Calculated properties

| Formula | Space group | System | Functional | Result | expt. |
|---|---|---|---|---|---|
| KSi6O2N7 | Cm | - | Meep, on r2SCAN with the gap of HSE06 | wire-grid polarizer extinction ratio at 193 nm 2.0 dB; wire grid polarizer transmission (193 nm) 86 % | - |
| Al₂BiP | #122 | - | HSE06+D3 | magnetic moment 0.00 μ_B/atom | - |
| Mg(BrO₃)₂·H₂O | #14 | - | r2SCAN0 | low-frequency dielectric constant 4.7 | - |
| LiCaPd | #62 | compare: mixture | BEEF-vdW | BEEF-vdW formation energy -0.535 eV/atom; Bayesian error estimate for the energy of formation (BEEF-vdW) 0.165 eV/atom; ensemble uncertainty of the reaction energy for formation from the competing phases 29 meV atom⁻¹; share of ensemble functionals that energetically favor it over the mixture of competing phases 57 % | - |
| Cu2Zn | P-3m1 | - | r2SCAN | compression modulus 140 GPa | - |
| Cs₂In₄O₇ | #162 | - | r2SCAN | high-frequency dielectric constant ε∞ (r2SCAN) 4.12 | - |
| Ag₂CdGeTe₄ | #7 | temperature: 300 | r2SCAN | lattice contribution to the c-axis thermal conductivity at 300 K from Boltzmann transport theory at the r2SCAN level 0.87 W/m-K | - |
| MgNiGe₂O₆ | #15 | - | HSE06 | computed lowest direct bandgap 3.97 eV; computed fundamental gap including spin–orbit effects 3.79 eV | - |
| CuHg₂GaS₄ | #121 | - | HSE06 | computed band gap 1.03 eV | - |
| TcNi₂ | #71 | (001) face, NSP calculation | r2SCAN | surface energy σ 2.60 J/m2 | - |
| MgPd₂In₄ | #123 | - | r2SCAN | magnetic moment 0.00 μ_B/atom | - |
| SrSiN₂ | #14 | - | DD-r2SCANH with spin-orbit coupling | computed band gap 4.94 eV | band gap 4.2 eV (powder, diffuse reflectance) |
| Nb₄Re₂N | #227 | - | r2SCAN | average volume per atom 15.3 Å3/atom | - |
| Sr₂NiTeO₆ | #87 | (101) face | r2SCAN+U | valence band maximum below the vacuum level 5.25 eV | - |
| La₅RhIn₂ | #140 | - | r2SCAN+rVV10 | magnetic moment 0.17 μ_B/atom | - |
| Mn5Co6Si | Immm | - | r2SCAN | shear modulus 128 GPa; E-modulus 321 GPa | - |
| MgZn₄Te₅ | #156 | start: r²SCAN | G0W0@r2SCAN | minimum direct band gap Eg (G0W0 on r2SCAN) 2.49 eV; energy difference between the lowest direct and fundamental quasiparticle gaps (G₀W₀, r²SCAN starting point) 0.00 eV | - |
| Al₃BN₄ | #8 | - | r2SCAN | computed band gap 4.51 eV | - |
| ZnIn₂GeN₄ | #121 | - | AMSET without the carriers' screening of phonons (r2SCAN's bands fitted to HSE06's, with spin-orbit coupling) | hole mobility at 600 K (AMSET) 13 cm²/(V s); AMSET-calculated p-type power factor maximized over carrier concentration at 600 K 21.0 μW/(cm K²); thermoelectric power from AMSET for 10¹⁹ holes/cm³ at 600 K 487 uV/K; peak p-type ZT at 600 K with an assumed lattice thermal conductivity 0.74; AMSET hole mobility along the second-best axis at 600 K 12 cm²/(V s); inverse hole lifetime due to polar phonons in the impurity-free crystal at 600 K 120.0 per ps | - |
| NbAs | #109 | - | r2SCAN+rVV10 | mass density 7.99 g/cm^3; energy relative to competing phases -118 meV atom⁻¹; cohesive energy per atom 5.73 eV/atom; electronic DOS g(EF) 0.06 per eV per atom | density 7.93 g/cm³ (tetragonal) |
| AgCN | #160 | (112̄0) face | r2SCAN+rVV10 | surface energy σ 0.18 J/m2 | - |
| Tl₅NdS₄ | #12 | (401) face | r2SCAN | surface energy σ 0.19 J/m2 | - |
| A15 Ti₃Au | - | (211) face | r2SCAN+rVV10 | surface energy σ 2.41 J/m2 | - |
| TiV2C3 | P-3m1 | - | PBEsol | ρph(300 K) along the most conductive axis 36.91 uOhm cm; resistivity anisotropy ρ_max/ρ_min 1.02; resistivity due to phonon scattering at 77 K, calculated with Ziman's formula 2.54 uOhm cm; temperature coefficient of resistivity (TCR) due to electron-phonon scattering at 300 K 0.449 % per K; electron momentum relaxation time at 300 K (Drude model) 6.6 fs; PBEsol plasma energy 4.47 eV | - |
| GdCdSn | P-62m | - | r2SCAN | average volume per atom 25.8 Å3/atom | - |
| HfZrW4 | F-43m | - | r2SCAN | formation energy -0.15 eV/atom | - |
| MnCoB₃ | #63 | - | r2SCAN | plasma frequency anisotropy ωp,mid/ωp,max along the principal axes 0.98; planar-surface αs 45 %; visible light transmittance of a film 10 nm thick 21 %; Q_LSP (−ε′/ε″) at 633 nm 0.00; power reflection coefficient at 633 nm 56 %; difference in reflectivity between polarization directions at a wavelength of 633 nm 0 points | - |
| Zr₃O₂ | #167 | (0001) face | r2SCAN | work function 4.10 eV | - |
| Pt₃Te₂ | #63 | - | r2SCAN+rVV10, with independent particles | imaginary part of the film's refractive index at 365 nm 2.79; n_film(365 nm) 2.34 | - |
| Zn2SnS4 | I-42m | - | HSE06 | computed band gap 2.89 eV | - |
| baddeleyite-type NbON | #14 | temperature: 300, grain: 20, mass of: Nb, mass: 180.9 | Boltzmann equation in the hybrid HSE06, with Nb's mass set to 180.9 | average lattice thermal conductivity at 300 K for a grain size of 20 nm (BTE, HSE06, atomic mass of one element changed) 7.07 W/m-K | - |
| Mg₃Nb₆O₁₁ | #164 | (011̄2) face | r2SCAN | surface energy σ 1.76 J/m2 | - |